{"formula": "PbSb2O6", "sg": "P-31m", "xc": "HSE06@PBE", "theoretical direct gap E_g,dir [eV]": 3.653}
{"formula": "tetragonal ordered W0.5Mo0.5O3", "sg": "No. 85", "case": "+1.5% biaxial (001) strain at constant perpendicular cell length", "xc": "HSE06@PBE", "theoretical direct gap E_g,dir [eV]": 1.778}
{"formula": "GaAsSe2Te", "case": "freestanding sheet", "xc": "HSE06", "theoretical direct gap E_g,dir [eV]": 1.787}
{"formula": "monoclinic copper scandium aluminum oxide Cu2ScAlO4", "sg": "No. 12", "xc": "mBJ", "theoretical direct gap E_g,dir [eV]": 2.147}
{"formula": "tetragonal lutetium tantalate", "sg": "No. 115", "case": "external pressure of 3 GPa", "xc": "PBE", "theoretical direct gap E_g,dir [eV]": 2.769}
{"formula": "sulvanite-type copper vanadium telluride", "xc": "PBEsol+U", "theoretical direct gap E_g,dir [eV]": 0.853}
{"formula": "ScAlN2", "sg": "P4/mmm", "case": "+1% uniaxial strain along [100]", "xc": "B3LYP", "theoretical direct gap E_g,dir [eV]": 2.266}
{"formula": "tetragonal Bi2Al2Pb3BaO12", "sg": "No. 107", "case": "fixed BaPb3Al2Nb2O12 cell", "xc": "r²SCAN+rVV10", "theoretical direct gap E_g,dir [eV]": 0.333}
{"formula": "trigonal lutetium aluminum phosphide LuAlP2", "sg": "No. 156", "xc": "PBEsol", "theoretical direct gap E_g,dir [eV]": 1.718}
{"formula": "rhombohedral ordered Ga0.5Al1.5O3", "sg": "No. 148", "measured": "Ga0.5Al1.5O3 (alloy, R-3c): band gap = 7.88 eV (film, XPS energy-loss onset)", "xc": "optB88-vdW", "theoretical direct gap E_g,dir [eV]": 4.903}
{"formula": "hexagonal In2SbI", "sg": "No. 186", "case": "under biaxial strain of +1% in the (0001) plane", "xc": "HSE06", "theoretical direct gap E_g,dir [eV]": 1.208}
{"formula": "monoclinic ordered Ge0.5625Si0.4375", "sg": "No. 6", "case": "under biaxial strain of +1.2% in the (100) plane", "xc": "HSE06@PBE", "theoretical direct gap E_g,dir [eV]": 0.670}